Computed values

r2SCAN gives La5YAu4Zn2 in I4mm a cell volume per atom of 26.1 A^3/atom. LDA predicts that MoNb5N6 in #189 has a cell volume per atom of 10.2 A^3/atom. PBEsol predicts that Cu2In4SbPTe4 in #21 has a cell volume per atom of 29.6 A^3/atom. PBEsol predicts that Ti3Mo2Si3C8 in P3m1 has a cell volume per atom of 11.8 A^3/atom. PBEsol predicts that HfZr3Cu2 in P4mm has a cell volume per atom of 18.5 A^3/atom. HISS predicts that Ta2Si in P-3m1 (-2% biaxial strain in the (10-10) plane) has a cell volume per atom of 17.2 A^3/atom. SevenNet-l3i5 (machine-learned potential) predicts that InAl4N2P3 in #160 has a cell volume per atom of 17.4 A^3/atom. LDA gives Sn7Se2Te5 in #12 a cell volume per atom of 29.1 A^3/atom. PBEsol gives CdB2PbO6 in #148 (+2.4% (10-10) biaxial strain) a cell volume per atom of 11.6 A^3/atom. r2SCAN gives Hf8Fe3Ni in #89 a cell volume per atom of 18.0 A^3/atom. PBEsol predicts that silica in #20 ([001] axis strained uniaxially by +1.5%) has a cell volume per atom of 15.5 A^3/atom. Experimentally, unstrained SiO2 (C2221) has a volume of 15.08 Å³/atom (diffraction). HSE06 gives Ba2Ag2SeTeH2 in P4mm a cell volume per atom of 23.6 A^3/atom. rMS-RPBEl gives Au3AlGa2Se6 in #12 a cell volume per atom of 24.0 A^3/atom. rev-vdW-DF2 predicts that 1T-ZrSe2 in P-3m1 has a cell volume per atom of 25.4 A^3/atom. PET-OMAD-S (machine-learned potential) gives Rh3Ag2Sb in #164 a cell volume per atom of 15.4 A^3/atom. HSE06 predicts that Ti2MoAl3 in Cmmm has a cell volume per atom of 15.5 A^3/atom.